AuCu3Sn4 in C2, -1% biaxial strain in the (001) plane; DFT (LDA); V/N 18.6 Å^3/atom
intermetallic AgCuAl2 in Pmm2, under uniaxial strain of +1.5% in the [001] direction; DFT (r2SCAN); V/N 14.9 Å^3/atom
Hf5Zr3N8 in Cm; PET-OMAD-S (machine-learned potential); V/N 11.5 Å^3/atom
fluorite-type CoSi2 in Fm-3m, biaxially strained by -0.8% in the (001) plane; PET-MAD-S 1.6 (machine-learned potential); V/N 12.4 Å^3/atom [measured: unstrained CoSi2 (Fm-3m): volume 12.87 Å³/atom (diffraction)]
hafnium molybdenum phosphide (HfMoP2) in Imm2; DFT-PBEsol; V/N 15.7 Å^3/atom
ZrHfSiO6 in P2; CHGNet 0.3.0+D3(BJ) (machine-learned potential); V/N 20.8 Å^3/atom
intermetallic ScTaMnCo in P4mm; PET-OMat-S (machine-learned potential); V/N 14.8 Å^3/atom
cobalt nickel silicide (Co3Ni2Si10) in R-3m; DFT-PBE; V/N 13.0 Å^3/atom